DFT results

LaP3O9·3H2O (space group P-6)
functional: r2SCAN+rVV10
V/N: 10.6 Å^3/atom
experiment: volume 10.91 Å³/atom (298 K, diffraction)

Mn3Si (space group Fm-3m)
functional: r2SCAN meta-GGA
K0: 194 GPa

SnGa4O7 (space group Pmn2_1)
functional: r2SCAN meta-GGA
heat of formation: -1.88 eV/atom

Sr2CoRuO6 (space group C2/m)
functional: r2SCAN+U
K0: 164 GPa

(1 1 0)-oriented CdHg2TeSe2 surface (space group Cmc2_1)
functional: r2SCAN+rVV10
surface energy γ: 0.29 J/m2

PdCs2As2 (space group Cmcm)
functional: r2SCAN+rVV10
density: 5.11 g cm⁻³
energy above the lowest-energy combination of other phases: 211 meV/atom
cohesive energy Ec: 2.87 eV/atom
total DOS at the Fermi energy: 0.42 per eV per atom

SnHf3O8 (space group P2)
functional: HSE06 hybrid DFT
V/N: 12.2 Å^3/atom

PbCl2-type barium chloride
functional: HSE06 hybrid DFT
theoretical Eg^dir: 6.35 eV